Computed values

Compound & Space group & System & Theory & Remark & Result & experiment \\
\hline
Ti4VN5 (titanium vanadium nitride) & R-3m & - & MACE-MPA-0 (machine-learned potential) & without LO-TO splitting & highest zone-center phonon 549 cm⁻¹ & - \\
NbMo2ReS8 (niobium molybdenum rhenium sulfide) & P3m1 & - & LDA & doubtful & largest spin moment on one atom 0.001 μB & - \\
TaWS4 (tantalum tungsten sulfide) & P-3m1 & - & optB88-vdW & - & formation energy -1.2 eV per atom & - \\
Pb8S2Se3Te3 & Pmm2 & +1% uniaxial strain along [001] & PBE & - & lattice constant a 4.445 Å; lattice constant b 8.890 Å; lattice constant c 13.05 Å; density 7.539 g/cm³; mean distance to the nearest neighbour 2.974 Å; shortest distance from Te to its first shell of neighbours 3.097 Å & - \\
intermetallic AgCuAl & P3m1 & - & PBEsol & - & elastic constant C13 79.95 GPa; elastic constant C33 218.0 GPa; elastic constant C44 37.31 GPa; Drude plasma energy (mean over directions) 7.666 eV; Drude plasma energy (in the basal plane) 7.427 eV; Drude plasma energy (along c) 8.123 eV & - \\
monoclinic InSe & - & - & LDA (VWN) & doubtful: it includes the strain energy of another functional's geometry & energy relative to the P63/mmc structure 2.00 meV/atom & - \\
Mg2AsCl & P3m1 & +2.4% biaxial strain in the (0001) plane & PBEsol & - & lowest optical phonon at the zone centre (negative if imaginary) 64.12 cm⁻¹ & - \\
In3GaSe3S & P3m1 & +1% biaxial strain in the (0001) plane, other dimensions held & PBE+D3(BJ) & - & mean distance to the nearest neighbour 2.597 Å; shortest distance from In to its first shell of neighbours 2.556 Å; longest distance from In to its first shell of neighbours 2.792 Å & - \\
BaSrNb2O6 (barium strontium niobium oxide) & Fm-3m & -0.75% biaxial strain in the (001) plane & MACE-MPA-0 (machine-learned potential) & - & volume 14 Å³ per atom & - \\
MgCdPI & P3m1 & -1% biaxial strain in the (0001) plane & PBE+D3(BJ) & - & volume 30 Å³ per atom & - \\
Ni3Cu3Sn2 & Pmm2 & - & r2SCAN & - & formation energy -0.1 eV per atom & - \\
K3TaO8 & I-42m & +1.5% biaxial strain in the (001) plane, other dimensions held & PBEsol & doubtful: two programs disagree under PBEsol & hole mass (harmonic mean over directions) 4.014 m_e & - \\
CuPt-ordered InGaP2 & R3m & -1.5% biaxial strain in the (0001) plane & LDA & - & theoretical smallest direct gap 0.767 eV & unstrained Ga0.5In0.5P (CuPt-ordered, R3m): band gap 1.85 eV (298 K, ordered alloy, smallest gap observed) \\
ZrSn2PtSe8 & C2/m & +3% shear strain between [001] and [010] & r2SCAN & - & energy relative to the unstrained cell 1.170 meV/atom; shear stress 0.476 GPa & - \\
Si3GeSn2 & Imm2 & -1.6% uniaxial strain along [001] & r2SCAN & - & longest distance from Ge to its first shell of neighbours 2.599 Å & - \\
CoCl2 (cobalt chloride) & - & nanosheet, +3.6% biaxial strain in its plane & PBE & - & mean distance to the nearest neighbour 2.474 Å; height between the outermost atoms 2.539 Å; shortest distance from Cl to its first shell of neighbours 2.474 Å; longest distance from Cl to its first shell of neighbours 2.474 Å & - \\
bcc Ta & - & - & EAM (force field) & - & shear modulus (Hill average) 68.18 GPa; Young's modulus (Hill average) 182.9 GPa; elastic constant C11 261.0 GPa; elastic constant C12 158.1 GPa; elastic constant C44 82.34 GPa; Poisson's ratio (Hill average) 0.342 & shear modulus 69 GPa (annealed), Young's modulus 190 GPa (wire, 0.08 mm diameter), C11 262 GPa (single crystal, 298 K), C12 161 GPa (single crystal, 300 K), C44 82.55 GPa (cubic, single crystal, 298 K), Poisson's ratio 0.34 (polycrystal, annealed, commercial purity) \\
GaAlNSb & R3m & - & PBEsol & - & volume 18 Å³ per atom & - \\
pyrite-type MgTe2 & - & +1.5% biaxial strain in the (111) plane, other dimensions held & PBE & - & theoretical band gap 1.2 eV & - \\
ordered In0.5Ga0.5N & Pmc21 & - & LAK & - & theoretical band gap 1.2 eV & In0.5Ga0.5N (alloy, wurtzite, P63mc): band gap 1.75 eV (film, 295 K, optical absorption) \\
WSSe & P-3m1 & - & PBE+D3(BJ) & without LO-TO splitting & highest zone-center phonon 421 cm⁻¹ & WSSe (Janus 2H-type monolayer, P3m1): highest zone-centre phonon 423 cm⁻¹ (monolayer, 10 K, Raman) \\
ZrSi2O6 & C222 & at 2 GPa & PBEsol & - & lattice constant a 5.153 Å; lattice constant b 9.816 Å; lattice constant c 5.975 Å; density 2.674 g/cm³; mean distance to the nearest neighbour 1.651 Å & - \\
InSc3O6 (indium scandium oxide) & Cm & - & PBE & - & lattice constant a 13.28 Å; lattice constant b 3.329 Å; lattice constant c 6.378 Å; density 4.205 g/cm³; mean distance to the nearest neighbour 2.026 Å; β of the conventional cell 104.5 ° & - \\
GaPO4 & I-4 & - & PET-MAD-S 1.6 (machine-learned potential) & - & volume 15 Å³ per atom & GaPO4 (P3121): volume 12.74 Å³/atom (293 K, diffraction) \\